DFT results

WHfSi2C4 (P3m1), Al(Si) center (site 1 of 2), 1-in-8 replacement / GGA-PBEsol / electronic DOS in a window of about ±0.4 eV centered on the Fermi energy: 0.343 states/eV per atom
Ba2RuSnO6 (Fm-3m) / r²SCAN / electronic DOS in a window of about ±0.4 eV centered on the Fermi energy: 0.349 states/eV per atom / spin polarization P close to the Fermi level: -91.23 % / maximum spin magnetic moment on a single atom: 1.415 μB
Ni4Co4Mn (I4/mmm) / MEAM (force field) / modulus of rigidity (Hill average): 78.99 GPa / modulus of elasticity (Hill average): 208.8 GPa / elastic tensor component C11: 318.8 GPa / elastic tensor component C12: 114.4 GPa / elastic tensor component C13: 154.4 GPa / elastic tensor component C33: 270.8 GPa
SnIn2ZnSr (I4mm) / HSE06 / electronic DOS in a window of about ±0.2 eV centered on the Fermi energy: 0.208 states/eV per atom
TaLaO4 (P2/c) / HSE06 / volume: 13.7 Å³ per atom [experiment: TaLaO4 (Cmc21): volume 13.61 Å³/atom (diffraction)]
Zr3Ir4 (R-3), Au substituting for Ir (14-fold site), 1 in 16 / GGA-PBEsol / electronic DOS in a window of about ±0.4 eV centered on the Fermi energy: 0.581 states/eV per atom
MgI2 (R-3m), sheet, 1 layer / r2SCAN+rVV10 / electron affinity: 2.49 eV
AlCuSe2 (P4_2/m), (101) surface plane, 12.5-Å-thick slab / HSE12 / electron affinity: 3.23 eV
HfW3C4 (C2/m) / MACE-MPA-0 (machine-learned potential) / volume: 10.9 Å³ per atom
TeSO4 (Cc), V(O)⁰ center (site 1 of 4), relative to the pure elements, supercell of 24 atoms / HSE06 / formation energy: 2.80 eV
ordered Ga0.75Al0.25P (I2_12_12_1), V(P)⁰ center (next to 4 Ga), relative to the pure elements, supercell of 32 atoms / PBEsol+D3(BJ) (remark: doubtful: it includes the strain energy of another functional's geometry) / formation energy: 3.65 eV
InLiSe2 (R-3m), (10-10) surface plane, 11.2-Å-thick slab / HISS (remark: doubtful: it includes the strain energy of another functional's geometry) / surface energy σ: 0.91 J/m2